First-principles data

- Cd6STe5 in P3m1, Bi substituting for Te (site 1 of 5), 1 in 15: DFT-PBEsol (remark: doubtful: the moment doesn't fit the electron count, so bands are partly filled on this k-mesh) cell spin magnetic moment 0.556 μB, largest local magnetic moment (spin contribution) 0.117 μB
- Pt2Ni in I41/amd, (001) surface, 22.8 Å film: DFT-r2SCAN (remark: doubtful) total magnetic moment per atom 0.54 Bohr magnetons per atom
- AgHg2InS4 in I-42m, neutral Hg vacancy, 32-atom cell, from the pure elements: DFT-r2SCAN defect formation enthalpy ΔHf 2.46 eV
- Pt2CuGa in P4/mmm, Au substituting for Pt, 25% Au: r²SCAN+SOC D(E) averaged from about 0.4 eV below to about 0.4 eV above EF 0.249 states/eV per atom
- KNaWO2F4 in P4/nmm, no. 129, neutral antisite tungsten on the sodium sublattice (W_{Na}), 36-atom simulation cell, with respect to the elemental phases: DFT-HSE06 (remark: doubtful: it includes the strain energy of another functional's geometry) defect formation enthalpy ΔHf 3.41 eV
- Ta7VC8 in P-1, no. 2, substitutional nitrogen on the carbon site (N_{C}) (site 4 of 4), 1 out of 16: DFT-PBEsol substitution energy -1.21 eV
- BaYIn2(110) in P4/mmm, no. 123, 11.0 Å thin film: DFT-PBEsol surface energy γ 0.68 J m⁻²
- Sc5Ga2N7 in C2/m, no. 12, neutral gallium vacancy (V_{Ga}), 42-atom simulation cell, with respect to the elemental phases: DFT-r2SCAN defect formation enthalpy ΔHf 5.38 eV
- BaH2TeO2F4(100) in Pmn21, no. 31, 12.3 Å thin film: DFT-HSE06 ionization energy 7.87 eV
- Hf3NbAl2C2 in P3m1, no. 156, substitutional zinc on the aluminum site (Zn_{Al}) (next to 6 Al, 3 Hf and 3 Nb), 1 out of 8: DFT-r2SCAN D(E) averaged from about 0.4 eV below to about 0.4 eV above EF 0.346 states/eV per atom
- Sc7Co2Se2(010) in Imm2, no. 44, 6.9 Å thin film: PBEsol+DMFT largest lasting magnetic moment of any d shell in the paramagnetic regime 0.068 μB, instantaneous d-shell moment (maximum over sites) 1.375 μB, effective mass enhancement 1.024
- Sc2V2O7(010) in C2/m, no. 12, 8.9 Å thin film: r²SCAN+D3(BJ) ionization energy 3.61 eV
- Nb2W8Mo(100) in C2/m, no. 12, 15.6 Å thin film: DFT-r2SCAN WF 3.82 eV
- Cr4Ru(100) in I4/m, no. 87, 12.8 Å thin film: OFR2 WF 4.27 eV
- Ba3Sr2Sb3 in P63/mcm, no. 193, substitutional calcium on the strontium site (Ca_{Sr}), 1 out of 12: optB88-vdW D(E) averaged from about 0.4 eV below to about 0.4 eV above EF 0.384 states/eV per atom
- Cu2MnGeSe4 in Pmn21, neutral F interstitial, 32-atom cell: DFT-r2SCAN theoretical maximum bandgap in the neighbourhood of the Fermi energy 0.422 eV, theoretical energy separation between the highest filled and lowest empty states 0.000 eV; vs experiment: undoped Cu2MnGeSe4 (Pmn21): band gap = 1.48 eV
- Hf2Ir5Pt in Pbam, no. 55, neutral iridium vacancy (V_{Ir}) (site 1 of 3), 32 atoms per supercell: DFT-HSE06 D(E) averaged from about 0.4 eV below to about 0.4 eV above EF 0.428 states/eV per atom
- Mo4SSe5Te2 in P1, no. 1: DFT-HSE06 theoretical maximum bandgap in the neighbourhood of the Fermi energy 1.082 eV, theoretical energy separation between the highest filled and lowest empty states 1.082 eV
- Hf5Se7Te3 in Cm, no. 8: HISS+SOC theoretical maximum bandgap in the neighbourhood of the Fermi energy 0.339 eV, theoretical energy separation between the highest filled and lowest empty states 0.339 eV
- Ga5AlAs2Sb4 in Cm, no. 8, neutral gallium vacancy (V_{Ga}) (site 5 of 5), 36-atom simulation cell, with respect to the elemental phases: DFT (LDA) (remark: doubtful: it includes the strain energy of another functional's geometry) defect formation enthalpy ΔHf 1.99 eV
- ZrTi5C6 in P4/mmm, no. 123, substitutional boron on the carbon site (B_{C}) (site 3 of 4), 1 out of 24: DFT-r2SCAN cell parameter a 3.126 Å, c 13.18 Å, average distance from the impurity site to the 6 nearest atoms 2.269 Å, relative change in mean atomic volume 0.447 %
- VW4Si3(101) in I4/mcm, no. 140, 4.3 Å thin film: DFT-r2SCAN WF 4.57 eV
- MgYIr4 in F-43m, no. 216, substitutional platinum on the iridium site (Pt_{Ir}), 25% Pt substitution: DFT (LDA) D(E) averaged from about 0.4 eV below to about 0.4 eV above EF 0.720 states/eV per atom
- CaPb4S5 in I4/m, no. 87, neutral sulfur vacancy (V_{S}) (next to 1 Ca and 5 Pb), 30-atom simulation cell, with respect to the elemental phases: DFT-PBEsol defect formation enthalpy ΔHf 2.46 eV
- CoCu4(10-11) in R-3m, no. 166, 8.6 Å thin film: DFT-r2SCAN total magnetic moment per atom 0.37 Bohr magnetons per atom
- Cd4ZnSe2Te3 in Imm2: BEEF-vdW electron band mass 0.06 mₑ
- NaAgGa2Te4 in I-4, no. 82: r²SCAN0 volume 31.9 Å3/atom
- VSe2 (vanadium diselenide) in P-6m2, no. 187, isolated sheet, 3-layer: r²SCAN+D3(BJ) (remark: doubtful) electron affinity χ 5.36 eV
- AgCu2BiF8 in I-4, no. 82: DFT-r2SCAN theoretical maximum bandgap in the neighbourhood of the Fermi energy 2.652 eV
- CoRh7Al8 in Cmmm, middle pair: DFT-r2SCAN D(E) averaged from about 0.4 eV below to about 0.4 eV above EF 0.322 states/eV per atom, pair interaction energy (negative = attractive) -0.014 eV
- HgI2 (mercury(II) iodide), neutral mercury vacancy (V_{Hg}) in a sheet, 24 atoms per supercell: DFT (LDA) theoretical maximum bandgap in the neighbourhood of the Fermi energy 1.363 eV, theoretical energy separation between the highest filled and lowest empty states 1.363 eV
- 1T-titanium diselenide in P-3m1, no. 164, substitutional vanadium on the titanium site, 1 out of 9: r²SCAN+D3(BJ) D(E) averaged from about 0.4 eV below to about 0.4 eV above EF 0.300 states/eV per atom, spin polarization near EF 35.02 %, cell spin magnetic moment 1.52 μB, largest local magnetic moment (spin contribution) 1.528 μB